DFT results

## Bi2 O8 Re1 Tl1 (space group C2/m)
r2SCAN results
volume: 15 Å³/atom

## HF in the presence of trifluoroacetic acid (TFA) at 120 °C and 10000 Pa
B3LYP-D3(BJ) saddle energies with OrbMol vibrations in Eyring rates results
remark: the pressure is the additive's, beside 1,000 Pa of HF
helper's share of the nitride's rate: 1
log10 of the nitride's etch rate in nm/min: 0.18
log10 of the selectivity for nitride: 8.67

## Hg point defect in the Al₁₇Ga₁₃In₆N₃₆ host
VASP (HSE06 on PBE+U geometries) results
DLTS peak temperature: 545 K
luminescence energy: 2.08 eV
radiative electron capture coefficient: 0.225 10⁻¹³ cm³/s

## Ba2 N2 Th1 (space group P3̄m1), (101̄2) surface
r²SCAN+rVV10 results
work function: 2.4 eV

## B4 O5 S1 (space group P2₁/m)
r²SCAN+rVV10 results
energy of formation: -2.2 eV/atom

## CH3|Si4|H at −2.6% strain with 5×10¹² electrons per cm²
VASP (PBE, rigid bands) results
Stark shift of the gap: -12 meV

## lithium tungstate (space group I4̄2d)
r2SCAN results
electron self-trapping energy: 1.17 eV
depth of the self-trapped electron's level: 2.60 eV

## Ag3 Te2 (space group P4/nmm), element: Ag
r2SCAN results
mean binding energy of Ag in the voids: 0.29 eV per atom
swelling on filling with Ag: 7.3 %
Ag atoms taken up per formula unit: 0.5
energy above rivals once filled with Ag: 31 meV per atom

## H5 Na3 Ni1 (space group Cmcm)
r2SCAN results
energy of formation: -0.2 eV/atom

## threefold-coordinated oxygen vacancy adjacent to Mg in HfO₂ at Δμ(O) = −4.5 eV
HSE06 results
depth of the first electron: 1.30 eV
correlation energy U: 0.684 eV
binding energy: 1.83 eV

## Bi1 F4 Rb1 (space group P4/mmm)
r2SCAN results
volume: 17 Å³/atom

## Cd2 Cl6 Hg1 (space group P1̄)
r²SCAN+D4 results
net moment: 0.0 μB/atom

## Ac1 Bi1 Pd1 (space group P6₃/mmc)
r2SCAN results
volume: 29 Å³/atom

## potassium bifluoride (space group Pa3̄)
r²SCAN+rVV10 results
density: 2.13 g/cm³
energy above competing phases: 28 meV/atom
cohesive energy: 3.69 eV/atom
lab value: KHF2 (α, I4/mcm): density 2.37 g/cm³ (relative density)

## Bi1 Mo1 Na1 O6 (space group R3)
r²SCAN+U results
net moment: 0.0 μB/atom

## KAgThCl6 (space group P-6)
r²SCAN+rVV10 results
volume: 24 Å³/atom

## Si: silicon with 1 B added and 3 Si removed, in charge state −2, structure cf3349
Our DFT code (PBEsol) results
energy from the start: 0.04 eV

## N2 Ti3 (space group I4/mmm)
r2SCAN results
energy of formation: -1.6 eV/atom

## H2 Na3 O2 Y1 (space group R3̄m)
HSE06 results
theoretical band gap: 4.7 eV

## threefold-coordinated F in 2.1 nm HfO₂ on 1.6 nm SiO₂ with a +0.25 V dipole
HSE06 results
binding energy: 0.000 eV

## Cl4 Cs2 Sn1 (space group Fmm2)
r²SCAN+rVV10 results
theoretical least direct gap: 2.09 eV

## Σ = 5 (210) boundary in iridium with two B segregants
Our DFT code (PBE) results
boundary energy: 0.209 J/m²
segregation energy: -1.40 eV per solute
boundary expansion: 0.567 Å

## F6 Ga1 Tl1 (space group R3̄)
r²SCAN+rVV10 results
theoretical band gap: 3.6 eV

## H₃C–Si–Si(O)(O)–OH dimer-terminated surface
r²SCAN ΔSCF with a full core hole results
O 1s shift: 0.75 eV
Si 2p shift of the left atom: 0.51 eV
Si 2p shift of the right atom: 2.69 eV

## TlGaSi3As4 (space group C2/m), (001) surface
r²SCAN+rVV10 results
semilocal ionisation energy: 3.44 eV
semilocal electron affinity: 2.90 eV

## scandium oxychloride (space group R3̄m)
r2SCAN results
density: 3.17 g/cm³
energy above competing phases: -44 meV/atom
cohesive energy: 6.00 eV/atom

## NaMoSbO6 (space group P63)
r²SCAN+U results
energy of formation: -1.8 eV/atom

## F4 Ga1 Na1 (space group Cmcm)
r2SCAN results
volume: 13 Å³/atom

## SrPo (space group Fm-3m)
r²SCAN+rVV10 results
net moment: 0.0 μB/atom

## Ge1 Li2 S4 Zn1 (space group Pc)
r2SCAN results
volume: 20 Å³/atom
lab value: volume 19.84 Å³/atom (296 K, diffraction)

## Al3 C4 Sc1 Si1 (space group P3m1)
r2SCAN results
volume: 11 Å³/atom

## Bi1 O6 P1 Pb2 (space group Pnma)
r2SCAN results
net moment: 0.0 μB/atom